DFT results

Calculations on trigonal KNb3O9Rb2 (P3m1) (at 12 gigapascals) with HSE yield a volume of 12.3 Å³/atom.
Calculations on tetragonal CoCuLa2Mg (P4/mmm) with mBEEF yield a volume of 25.5 Å³/atom.
With r²SCAN, we obtain for Ac2SeH4 (R-3m) a volume of 17.4 Å³/atom.
With SevenNet-0 (machine-learned potential), we obtain for Mn3AlTe6 (Pm) (at 3 GPa) a volume of 23.5 Å³/atom.
With GGA-PBEsol, we obtain for monoclinic Al2Mo2TaW3 (C2) a volume of 15.4 Å³/atom.
In experiments on C7H6N2 (P21) at ambient pressure, the volume is 9.55 Å³/atom (110 K, diffraction). With PET-OMAD-S+D3(BJ) (machine-learned potential), we obtain for monoclinic C7H6N2 (P2_1) (at 1.5 gigapascals) a volume of 8.2 Å³/atom.
Calculations on HfCoSi (Pnma) with r²SCAN yield a volume of 14.2 Å³/atom.
With r²SCAN, we obtain for orthorhombic BiO6Sr2Ta (Amm2) a volume of 23.2 Å³/atom.
Calculations on monoclinic Br5Ca4Sb (C2/m) (uniaxial strain ε = -1.5% along [010]) with GGA-PBEsol yield a volume of 32.2 Å³/atom.
With r²SCAN, we obtain for CN (P63mc) a volume of 6.5 Å³/atom.
Calculations on monoclinic FeNbO6Sr2 (C2/m) (uniaxial strain ε = -1.2% along [010]) with HISS (remark: not the ground state) yield a volume of 12.2 Å³/atom.
With rev-vdW-DF2, we obtain for trigonal MoPtSe2Te2 (P-3m1) a volume of 23.3 Å³/atom.
Calculations on tetragonal CrNa3O4 (I-42m) with GGA-PBEsol yield a volume of 13.7 Å³/atom.
With GGA-PBEsol, we obtain for ScNi2Si3 (I4/mmm) (+1% uniaxial strain along [100]) a volume of 14.0 Å³/atom.
With GGA-PBEsol, we obtain for monoclinic Al7CoCu6 (P2/m) (+0.75% biaxial strain parallel to (001)) a volume of 12.7 Å³/atom.
Calculations on orthorhombic CrMgRu2Zn (Pmmn) (+1.5% biaxial strain parallel to (100)) with GGA-PBEsol yield a volume of 14.1 Å³/atom.
With r2SCAN+D3(BJ)-ATM, we obtain for C5H6N4S (P21) a volume of 10.5 Å³/atom.
With LDA, we obtain for trigonal Au6La2Tl (P-3m1) a volume of 21.8 Å³/atom.
Calculations on orthorhombic CdS3Zn2 (Cmc2_1) with MACE-MPA-0+D3(BJ) (machine-learned potential) yield a volume of 21.2 Å³/atom.
Calculations on Co2PdPt2 (C2/m) with PET-OMat-S (machine-learned potential) yield a volume of 13.8 Å³/atom.
Calculations on tetragonal GaNaTe2 (P-4m2) (+1% biaxial strain parallel to (001)) with vdW-DF-C09 yield a volume of 34.5 Å³/atom.
Calculations on tetragonal AuCuSb2Sr4 (P4/mmm) with vdW-DF3-opt2 yield a volume of 29.5 Å³/atom.
With MACE-MPA-0 (machine-learned potential), we obtain for tetragonal O4Rb3Tc (I-42m) (uniaxial strain ε = -2% along [100]) a volume of 22.2 Å³/atom.
Calculations on orthorhombic GeSi7Sn6 (Imm2) with MACE-MPA-0 (machine-learned potential) yield a volume of 26.5 Å³/atom.